* tetragonal Tl2MnSnS4 (I-42m): PBEsol+SOC largest spin moment on one atom 4.210 μB, largest orbital moment on one atom, in size 0.005 μB
* rock-salt BaTe (Fm-3m), +0.75% biaxial strain in the (001) plane: PET-MAD-S 1.6+D3(BJ) (machine-learned potential) volume 43.4 Å³/atom; vs experimental value: unstrained BaTe (Fm-3m): volume = 42.62 Å³/atom (diffraction)
* rhombohedral Ca2In4S7O (R3m): r2SCAN meta-GGA static permittivity 13.2
* Sn2Si3Se6 (C2): r2SCAN meta-GGA computed band gap 0.00 eV
* Ba2TiNbO6 (Fm-3m): r2SCAN meta-GGA density of states within about 0.2 eV of the Fermi level 0.223 states/eV per atom
* monoclinic La2Hf2O7 (lanthanum hafnate) (C2/m): MACE-MPA-0 (machine-learned potential) (remark: without LO-TO splitting) top optical phonon 707 cm-1; vs experimental value: La2Hf2O7 (pyrochlore, Fd-3m): highest zone-centre phonon = 755 cm⁻¹ (powder, highest Raman-active mode, F2g, Raman spectroscopy)
* RbBTiO4 (F-43m): PET-OMat-S (machine-learned potential) shear modulus (Hill average) 46.19 GPa, Young's modulus (Hill average) 122.4 GPa, Poisson's ratio (Hill average) 0.325, longitudinal speed of sound in a polycrystal 7.549 km/s, transverse speed of sound in a polycrystal 3.842 km/s, elastic Debye temperature 511.0 K
* HfTi2GeC4 (P3m1): HSE06 hybrid DFT mean electron mass 0.52 m_e
* monoclinic Cd3Zn3Se2Te4 (Cm): r2SCAN meta-GGA lattice constant a 22.82 Å, lattice constant b 4.356 Å, lattice constant c 7.171 Å, density 5.598 g/cm³, mean distance to the nearest neighbour 2.603 Å, β of the conventional cell 90.06 °
* cubic Co6In2CN (Fm-3m): r2SCAN meta-GGA computed band gap 0.00 eV
* Sr2ZrMnO6 (Fm-3m): HSE06 hybrid DFT (remark: not the ground state) largest spin moment on one atom 2.707 μB
* orthorhombic LaTe2 (lanthanum ditelluride) (Pmmn): GGA-PBEsol elastic Debye temperature 219.5 K
* trigonal Ca2MgSe3 (P-3m1): r2SCAN meta-GGA density 3.909 g/cm³, mean distance to the nearest neighbour 2.867 Å, lattice constant a 4.088 Å, lattice constant c 10.02 Å, mean distance from the Se site to its 6 nearest neighbours 2.893 Å
* layered perovskite NaLaTiO4: r2SCAN+D3(BJ) energy of formation -3.28 eV/atom
* tetragonal Ga7PSb6 (I-4m2): PET-OMAD-S (machine-learned potential) lowest optical phonon at the zone centre (negative if imaginary) 35.69 cm⁻¹, mean lattice thermal conductivity at 300 K 13.92 W/(m K), lattice thermal conductivity across the c axis at 300 K 16.05 W/(m K), mean lattice thermal conductivity at 300 K with a single isotope of each element 14.13 W/(m K)
* rhombohedral Sc2ZnSnO6 (R3), uniaxially strained by +1% along [0001]: evGW0@r2SCAN computed smallest direct gap 5.352 eV
* K5CuSbAs (R3m): PET-MAD-S 1.6 (machine-learned potential) energy of formation -0.49 eV/atom
* cubic TaRuP (F-43m): SCAN+rVV10 volume 16.2 Å³/atom
* trigonal MgZn2Se3 (P3m1): GGA-PBEsol long-wavelength refractive index (mean over directions) 2.541
* orthorhombic Nb3MoRu2 (Cmmm), (001)-plane biaxial strain: +1.5%: GGA-PBEsol lowest optical phonon at the zone centre (negative if imaginary) 114.8 cm⁻¹
* orthorhombic RuAl3 (Cmcm): HSE06 hybrid DFT volume 15.0 Å³/atom
* rocksalt gallium nitride: HSE06 hybrid DFT lattice constant a 4.209 Å, density 7.458 g/cm³, mean distance to the nearest neighbour 2.105 Å, shortest distance from N to its first shell of neighbours 2.105 Å, longest distance from N to its first shell of neighbours 2.105 Å; vs experimental value: GaN (P63mc): density = 6.095 g/cm³
* tetragonal Ti2AlCu (P4/mmm): MACE-MPA-0 (machine-learned potential) (remark: doubtful: the cell is unstable against strain in DFT) bulk modulus 117 GPa
* δ-Al3Ni2: PET-OMat-S (machine-learned potential) lowest optical phonon at the zone centre (negative if imaginary) 193.1 cm⁻¹
* hexagonal SrCdOTe (P6_3mc), keeping the SrZnOTe lattice: r2SCAN+D3(BJ)-ATM (remark: without LO-TO splitting) top optical phonon 554 cm-1
* orthorhombic Sr2CuRuFe2Si4 (C222): r2SCAN+rVV10 energy of formation -0.40 eV/atom
* GdKO2 (R-3m): r2SCAN meta-GGA largest spin moment on one atom 6.924 μB
* Sc2RuIr (P4/mmm): BEEF-vdW (remark: doubtful) density of states within about 0.2 eV of the Fermi level 0.481 states/eV per atom, mean Fermi velocity 5.951 10⁵ m/s
* CoNiB2 (Amm2): MACE-MPA-0 (machine-learned potential) energy of formation -0.29 eV/atom
* orthorhombic Ca2Al2S5 (Ima2): GGA-PBEsol shear modulus (Hill average) 28.06 GPa, Young's modulus (Hill average) 73.70 GPa, Poisson's ratio (Hill average) 0.313, longitudinal speed of sound in a polycrystal 6.271 km/s, transverse speed of sound in a polycrystal 3.271 km/s
* monoclinic In2Ga2NAs3 (Cm): GFN1-xTB (tight binding) volume 21.8 Å³/atom
* rhombohedral SrClBr (R-3m), (11-20)-plane biaxial strain: +0.5%: DFT-LDA energy relative to the unstrained cell 0.178 meV/atom, mean in-plane stress, positive in tension 0.254 GPa